GW (G0W0 from HSE06) run on MgY2GeO6 (space group R-3) finished: theoretical band gap = 7.61 eV
DFT-r2SCAN run on OsAu5 (space group No. 65) finished: lowest optical-branch frequency at the BZ center (negative for an imaginary mode) = 67.72 1/cm
DFT-HSE06 run on Ra2ZnF6 (space group No. 164) finished: theoretical direct gap E_g,dir = 7.649 eV
DFT-HSE06 run on AgPt7Ge2 (space group No. 8) (remark: doubtful) finished: density of states within about 0.2 eV of the Fermi energy = 0.389 states/eV per atom
PET-OMAD-S (machine-learned potential) run on La4Hg3Ga (space group No. 166) finished: formation enthalpy = -0.66 eV per atom
HISS run on MgHgTe2 (space group No. 31) finished: mean atomic volume = 31.6 Å3/atom
DFT-r2SCAN run on AgInTe2 (space group I-42d), -0.8% biaxial strain in the (100) plane finished: mean atomic volume = 33.9 Å3/atom; vs experiment: unstrained AgInTe2 (I-42d): volume 33.02 Å³/atom (diffraction)
DFT-r2SCAN run on BaCu2O2 (space group No. 141) finished: static relative permittivity = 14.7